DFT results

According to r²SCAN+rVV10, a neutral F interstitial in Sn4S7Se in R3m (24-atom cell, from the pure elements) (remark: doubtful: it includes the strain energy of another functional's geometry) has a defect formation energy of -1.3 eV. Experimentally, GaSe (P-6m2) has a volume of 24.14 Å³/atom (diffraction). According to PBE+D3(BJ), 2H epsilon-gallium selenide has a volume of 24 Å³/atom. According to DFT (PBEsol), the (11-20) surface of CrFeTe2 in P-3m1 (4.0 Å film) has a mean distance to the nearest neighbour of 2.580 Å, a distance between the film's outermost nuclei of 2.800 Å and a shortest distance between two atoms of 2.563 Å. According to DFT (PBEsol), a Cd(Al) center (next to 4 Cu and 4 Ir) in IrCoCuAl3 in P4mm, #99 (substituted fraction x = 1/12) has a density of states within about 0.4 eV of the Fermi level of 0.306 states/eV per atom, a spin polarisation near the Fermi level of 1.63 %, a net spin moment of the cell of 1.327 μB and a largest spin moment on one atom of 0.385 μB.